Computed values

InYAl$_2$N$_4$ (space group I$\bar{4}$) | mBJ | calculated band gap 3.0 eV
CdZnS2 (space group P-4m2), -1.2% biaxial strain in the (001) plane | HSE06@PBE | calculated band gap 2.5 eV
ScGaAlN$_3$ (space group I4mm), [110], [001] shear strain component = +4.5% | DFT (LDA) | calculated band gap 0.6 eV
rutile GeO2 (space group P42/mnm) | DFT (PBE) | calculated band gap 1.2 eV; vs experimental value: optical gap 5.35 eV (rutile, direct-allowed transition)
cubic Li$_3$Sb | PBE+D3(BJ) | calculated band gap 0.8 eV; vs experimental value: band gap 1.25 eV (β)
BN (space group P$\bar{6}$m2) | hybrid DFT (HSE06) | calculated band gap 0.0 eV; vs experimental value: BN (hexagonal, P63/mmc): band gap 5.96 eV (indirect)
CdAlInSe$_4$ (space group I$\bar{4}$) | rSCAN | calculated band gap 1.9 eV
BeZnS2 (space group P3m1), +3% biaxial strain in the (0001) plane | HSE06@PBE | calculated band gap 4.4 eV
TiSiC$_2$ (space group P$\bar{4}$m2), (110)-plane biaxial strain: +2% | GW (G0W0 from PBE) (remark: doubtful: the step to a band edge, which was taken from another method's bands, may not hold here) | calculated band gap 1.0 eV
CaAlSiH (space group P3m1) | PBE+D3 | calculated band gap 0.4 eV
AuIn$_2$ (space group Fm$\bar{3}$m), (111)-plane biaxial strain: +1% | DFT (r2SCAN) | calculated band gap 0.0 eV; vs experimental value: unstrained AuIn2 (Fm-3m): band gap 0 eV (a metal, no gap)
CaO | hybrid DFT (HSE06) | calculated band gap 5.3 eV; vs experimental value: band gap 7.0 eV (NaCl type, approximate value)
K (space group Im-3m), at 3 GPa | DFT (LDA) | calculated band gap 0.0 eV; vs experimental value: K (Im-3m) at ambient pressure: band gap 0 eV (a metal, no gap)
cubic BAs (space group F$\bar{4}$3m), external pressure of 3 GPa | GW (G0W0 from PBEsol) | calculated band gap 1.7 eV; vs experimental value: BAs (F-43m) at ambient pressure: band gap 1.8 eV (approximate value)
zinc-blende BeSe (space group F-43m) | revTPSS | calculated band gap 2.7 eV; vs experimental value: band gap 4.0 eV
ordered Si$_{0.5}$Ge$_{0.25}$Sn$_{0.25}$ (space group P$\bar{4}$m2), (001)-plane biaxial strain: -0.5% | B3PW91 | calculated band gap 1.2 eV
NaBr (space group Fm$\bar{3}$m), using the AgBr cell parameters | HSE06@PBE | calculated band gap 5.8 eV; vs experimental value: unstrained NaBr (NaCl structure, Fm-3m): band gap 7.5 eV
ordered In$_{0.25}$Ga$_{0.75}$Sb (space group P$\bar{4}$m2) | LAK | calculated band gap 0.0 eV; vs experimental value: In0.25Ga0.75Sb (alloy, F-43m): band gap 0.5 eV (polycrystal, 300 K, electrical and optical)
LaPt$_2$B$_2$C (space group I4/mmm) | DFT (PBE) | calculated band gap 0.0 eV; vs experimental value: band gap 0 eV (LuNi2B2C type, a metal, no gap)
zircon-type YAsO4 (space group I41/amd) | HSE06@PBE | calculated band gap 5.8 eV
LuPt$_3$ (space group Pm$\bar{3}$m), using the ScPt$_3$ cell parameters | optB88-vdW | calculated band gap 0.0 eV
B1 PbTe, external pressure of 3 GPa | WC+SOC | calculated band gap 0.0 eV; vs experimental value: PbTe (rock salt, Fm-3m) at ambient pressure: band gap 0.19 eV (4 K, earlier experiment)
WHfC$_2$ (space group P$\bar{6}$m2) | optB88-vdW | calculated band gap 0.0 eV
Ir, external pressure of 2.5 GPa | DFT (r2SCAN) | calculated band gap 0.0 eV; vs experimental value: Ir (fcc, Fm-3m) at ambient pressure: band gap 0 eV (a metal, no gap)